DFT results

When NaCu2InI6 (space group C2/m, monoclinic) is calculated with DFT-HSE06, the theoretical energy gap is 0.59 eV.
We ran DFT-PBE on Nb6Ni7Ga6 (space group P-4m2) and found that its E_f is -0.35 eV atom⁻¹.
We ran DFT-r2SCAN on Si2(CN2)N2 (space group Aea2) and found that its mean atomic volume is 13.2 Å³ per atom.
When MnAl2SiO6 (space group C2, monoclinic) is calculated with r2SCAN+U, the theoretical density is 3.84 g/cm3 and the signed distance to the hull of all other phases (positive above) is 73 meV atom⁻¹.
When beryllium metaphosphate (space group C2/c, monoclinic) is calculated with r2SCAN+rVV10, the E_f is -2.49 eV atom⁻¹.
When Eu2HF3 (space group Pmn21, orthorhombic) is calculated with DFT-r2SCAN, the E_f is -3.22 eV atom⁻¹.
We ran r2SCAN with spin-orbit coupling on Tl3TaTe4 (space group I-43m) and found that its valence-band-edge valley splitting calculated with r²SCAN is 0.000 meV.
We ran GW (G0W0 from r2SCAN) on Li4BeN2 (space group R-3m, rhombohedral) (start: r²SCAN) and found that its theoretical energy gap is 3.66 eV.
We ran DFT-r2SCAN on CuMg(CO3)2 (space group P-1, triclinic) and found that its mean atomic volume is 9.3 Å³ per atom.
When Ni7O8 (space group C2/m, monoclinic) is calculated with PBE+U, the theoretical density is 5.91 g/cm3 and the total density of states (TDOS) at EF is 0.29 per eV per atom.
When Na3VO4·3H2O (space group R3, rhombohedral) is calculated with DFT-r2SCAN, the E_f is -1.68 eV atom⁻¹.
When Li3Ni2SbO6 (space group C2/m, monoclinic) is calculated with DFT-r2SCAN, the maximum atomic magnetic moment μ_max is 1.63 Bohr magnetons, the volume magnetization μ0M is 0.00 T and the lowest energy among non-FM spin configurations, referenced to FM is -2.8 meV per magnetic atom. In the lab, it shows an ordered moment of 1.62 μB (for Ni, low-temperature neutron powder diffraction).
We ran DFT-HSE06 on rutile-type iron(II) fluoride and found that its spin-alignment-induced bandgap narrowing in HSE06 is 0.28 eV and its HSE06 energy gap of the FM spin configuration is 3.34 eV.
When LiRu2Si (space group Fm-3m, cubic) is calculated with DFT-r2SCAN, the E_f is -0.34 eV atom⁻¹.
When RbNbO3 (space group Imma) is calculated with r2SCAN+rVV10, the mean atomic volume is 20.8 Å³ per atom. In experiments on RbNbO3 (P-1), the volume is 17.24 Å³/atom (diffraction).
We ran DFT-HSE06 on Hf(SO4)(SeO3) (space group Pmn21) and found that its theoretical energy gap is 5.93 eV.
When PSI2Br (space group Pnma, orthorhombic) is calculated with r2SCAN+D4, the mean atomic volume is 37.8 Å³ per atom.
We ran a study of an altermagnet's splitting in HSE06 (with r2SCAN's k-mesh correction) on chromium arsenate (space group I41md, tetragonal) and found that its HSE06 mean altermagnetic band splitting is 0.100 eV.
When Rb2LiTaO4 (space group P2/c) is calculated with DFT-HSE06, the theoretical energy gap is 5.37 eV.
When Sr2LaOsO6 (space group P-1, triclinic) is calculated with DFT-r2SCAN, the maximum atomic magnetic moment μ_max is 1.41 Bohr magnetons, the volume magnetization μ0M is 0.00 T and the lowest energy among non-FM spin configurations, referenced to FM is -13 meV per magnetic atom.
We ran DFT-r2SCAN on Be2OF2 (space group I-4m2) and found that its net magnetic moment μ is 0.00 μ_B/atom.
When BaSr2WO6 (space group F-43m, cubic) is calculated with DFT-r2SCAN, the mean atomic volume is 15.7 Å³ per atom.
When Y2B7C (space group Pmc21, orthorhombic) is calculated with DFT-r2SCAN, the theoretical density is 4.51 g/cm3, the signed distance to the hull of all other phases (positive above) is 56 meV atom⁻¹, the cohesion energy is 6.49 eV atom⁻¹ and the total density of states (TDOS) at EF is 0.11 per eV per atom.
When LaIn(BO3)2 (space group R-3c, rhombohedral) is calculated with DFT-r2SCAN, the net magnetic moment μ is 0.00 μ_B/atom.